{"formula": "Ruddlesden-Popper Sr2HfO4", "xc": "hybrid DFT (HSE06)", "calculated band gap [eV]": 5.3}
{"formula": "triclinic Al1 In1 O8 Os2", "sg": "P-1", "xc": "DFT-LDA", "density of states N(E) averaged over approximately E_F ± 0.4 eV [states/eV per atom]": 0.569, "spin polarisation of the electronic states near the Fermi level [%]": -3.47, "largest atomic spin magnetic moment [μ_B]": 0.404}
{"formula": "monoclinic germanium ditelluride (GeTe2)", "sg": "C2/c", "case": "(001) face, 14.4 Å thick film", "xc": "hybrid DFT (HSE06)", "remark": "doubtful: this k-mesh is coarse for a metal", "electron affinity [eV]": 4.7}
{"formula": "AgCu", "sg": "R-3m", "case": "(11-20) surface, 4.1 Å film", "xc": "rMS-RPBEl", "vacuum work function [eV]": 4.1}
{"formula": "TiMo3S7Se", "sg": "Pm", "case": "neutral S vacancy (site 7 of 7), 24-atom cell", "xc": "HSEsol", "density of states N(E) averaged over approximately E_F ± 0.4 eV [states/eV per atom]": 0.229}
{"formula": "orthorhombic Co1 Ge2 Ni5", "sg": "Pbam", "xc": "MS-PBEl", "density of states N(E) averaged over approximately E_F ± 0.4 eV [states/eV per atom]": 0.506, "spin polarisation of the electronic states near the Fermi level [%]": -18.74, "largest atomic spin magnetic moment [μ_B]": 1.090}
{"formula": "zircon-type LuCrO4(110) surface", "case": "9.9 Å thick film", "xc": "DFT (r2SCAN)", "vacuum work function [eV]": 5.2}
{"formula": "Te4O9", "sg": "R-3", "case": "I substituting for Te (6-fold site), 1 in 8", "xc": "rev-vdW-DF2", "energy of substitution [eV]": 3.0}
{"formula": "Cd3Tl2Sb3", "sg": "P-1", "case": "P substituting for Sb (next to 3 Cd and 1 Sb), 1 in 12", "xc": "DFT (PBEsol)", "calculated energy gap between occupied and unoccupied states [eV]": 0.000}
{"formula": "trigonal Al2 As2 Ga1 P1", "sg": "P3m1", "case": "point defect Si_P (next to 1 Al and 3 Ga), on 1 of 8 sublattice sites", "xc": "DFT (r2SCAN)", "unit-cell edge length a [Å]": 3.969, "unit-cell parameter c [Å]": 19.46, "average bond length at the dopant site (4 nearest neighbors) [Å]": 2.412, "atomic volume change ΔΩ/Ω_0 [%]": 0.470}
{"formula": "rhombohedral N5 Nb1 Zr4", "sg": "R-3m", "case": "point defect Nb_Zr× (site 1 of 2), 30-atom supercell, referenced to the pure elements", "xc": "r²SCAN+SOC", "remark": "doubtful: it includes the strain energy of another functional's geometry", "formation energy E_f [eV]": 1.4}
{"formula": "YPtGa2Al4", "sg": "P4/mmm", "xc": "DFT (PBEsol)", "cell volume per atom [Å3/atom]": 18}
{"formula": "NaCl-type neptunium nitride", "xc": "DFT (r2SCAN)", "density of states N(E) averaged over approximately E_F ± 0.4 eV [states/eV per atom]": 0.932, "spin polarisation of the electronic states near the Fermi level [%]": 61.33, "largest atomic spin magnetic moment [μ_B]": 3.092, "expt.": "ordered moment = 1.4 μB (for Np, on a polycrystal)"}
{"formula": "Y4InSe3", "sg": "I4/mmm", "xc": "TASK", "density of states N(E) averaged over approximately E_F ± 0.4 eV [states/eV per atom]": 0.254}
{"formula": "tetragonal Al2 Au7 Mg1(110) surface", "sg": "I4/mmm", "case": "8.5 Å thick film", "xc": "DFT (r2SCAN)", "vacuum work function [eV]": 4.6}
{"formula": "In2AlN2As", "sg": "Imm2", "xc": "SevenNet-0 (machine-learned potential)", "remark": "without LO-TO splitting", "highest-frequency Γ mode without LO–TO splitting [cm-1]": 540}